DFT results

formula; symmetry; case; measured; method; remark; result
zinc-blende GaAs; -; In_Ga, substituted fraction x = 1/27; undoped GaAs (F-43m): band gap 1.5 eV (300 K); HSE06; -; "calculated largest energy gap near the Fermi level 1.455 eV; calculated energy gap between occupied and unoccupied states 1.455 eV"
YBiO3; C2/c; Zr substituting for Bi, 1 in 8; YBiO3 (defective fluorite-type cubic, Fm-3m): smallest direct gap 3.6 eV (film, spectroscopic ellipsometry and optical transmission); HSE06; -; "calculated largest energy gap near the Fermi level 2.811 eV; calculated energy gap between occupied and unoccupied states 0.000 eV"
tetragonal ScRhGaAl4; P4/mmm, No. 123; Zn_Al, substituted fraction x = 1/16; -; HSE06; -; ΔE_sub 0.36 eV
tetradymite-type Sb2SeTe2; -; Li_Sb, substituted fraction x = 1/14; undoped Sb2SeTe2 (R-3m): band gap 0.34 eV (296 K, optical transmission); HSE06; -; calculated largest energy gap near the Fermi level 0.487 eV
tetragonal MgVO2; I4_1/amd, No. 141; Mo_V, substituted fraction x = 1/8; -; PBEsol; -; "total spin moment ms of the cell 1.069 μ_B; max. atomic spin moment ms 2.093 μ_B"
monoclinic Nb2RuTe4(110) surface; C2/m, No. 12; 7.1 Å thin film; -; HSE06; doubtful: it includes the strain energy of another functional's geometry; surface energy γ 0.65 J m⁻²
tetragonal Mn3Fe4(100) surface; I4mm, No. 107; 3.7 Å thin film; -; PBEsol; doubtful; work function 4.20 eV
tetragonal PtRh2S4; I4_1/amd, No. 141; -; -; HSE03; doubtful: it relaxed to a cell whose proportions differ from the given one's by over 8%; D(E) averaged from about 0.4 eV below to about 0.4 eV above EF 0.209 states/eV per atom
Mg5Rh6Cu; Immm; (001) surface, 13.0 Å film; -; r2SCAN; -; D(E) averaged from about 0.2 eV below to about 0.2 eV above EF 0.990 states/eV per atom
hexagonal Ca3Pd2Ga3Ge(10-10) surface; P-62m, No. 189; 6.3 Å thin film; -; PBEsol; -; D(E) averaged from about 0.2 eV below to about 0.2 eV above EF 0.353 states/eV per atom
orthorhombic MoAl2(001) surface; Cmcm, No. 63; 5.5 Å thin film; bulk MoAl2 (phase not stated): band gap 0 eV (metallic, no gap); SCAN+rVV10; -; calculated bandgap 0.00 eV
monoclinic WVS2Se2; Pm, No. 6; neutral S_i, 24-atom simulation cell, with respect to the elemental phases; -; SOGGA; doubtful: it includes the strain energy of another functional's geometry; formation enthalpy 1.07 eV
CdAtCl; C2; -; -; optB86b-vdW; -; calculated bandgap 1.96 eV
monoclinic TiTa2Ge3Si3(001) surface; C2, No. 5; 20.0 Å thin film; -; r2SCAN; -; work function 4.22 eV
rhombohedral B7N5P2; R3m, No. 160; Si_B (site 5 of 7), dopant: Si, 14.3%; -; PBEsol; -; "cell length a 2.625 Å; cell length c 55.01 Å; ⟨dNN⟩ at the dopant site 2.105 Å; per-atom volume change ΔV/V0 6.665 %"
In3Al5P6As2; Pm; Hf substituting for In (site 2 of 3), 1 in 6; -; SevenNet-l3i5+D3(BJ) (machine-learned potential); -; ΔE_sub -0.45 eV
rhombohedral Mg2Cd4ZnSe7; R3m, No. 160; neutral v_Cd (site 2 of 4), 42-atom simulation cell, with respect to the elemental phases; -; r2SCAN+D4; doubtful: it includes the strain energy of another functional's geometry; formation enthalpy 4.03 eV
CuInS2; R3m; neutral S vacancy (next to 1 Cu and 3 In), 28-atom cell; -; r2SCAN; -; "mean radial shift ⟨Δr⟩ of the defect's first neighbours (negative if inward) -0.183 Å; maximum atomic displacement in the host lattice 0.400 Å"
K2TcCl6; -; thin (111)-oriented layer, thickness of about 11 Å, with substitution of the outermost K by Rb; -; PBEsol; -; D(E) averaged from about 0.2 eV below to about 0.2 eV above EF 1.299 states/eV per atom
rock-salt PuBi(110) surface; -; 13.4 Å thin film; -; LDA; not the ground state; net magnetic moment μ 2.56 μ_B/atom
Mn2GeSe4; I-42m; (101) surface, 10.1 Å film; -; PBEsol+DMFT; not the ground state; "largest lasting magnetic moment of any d shell in the paramagnetic regime 4.813 μ_B; maximum instantaneous local moment of a d shell 4.833 μ_B"
triclinic Mg3ZnCd6S2Te8; P1, No. 1; -; -; PBEsol; doubtful: it relaxed to a cell whose proportions differ from the given one's by over 8%; E_form -0.57 eV atom⁻¹
orthorhombic Cu2HgSnS2Te2; Fmm2, No. 42; In_Hg, substituted fraction x = 1/4; -; PBEsol; -; D(E) averaged from about 0.4 eV below to about 0.4 eV above EF 0.190 states/eV per atom
La2ScRh4P3; P-4m2; Sb substituting for P (8-fold site), 1 in 12; -; r2SCAN; -; D(E) averaged from about 0.4 eV below to about 0.4 eV above EF 0.574 states/eV per atom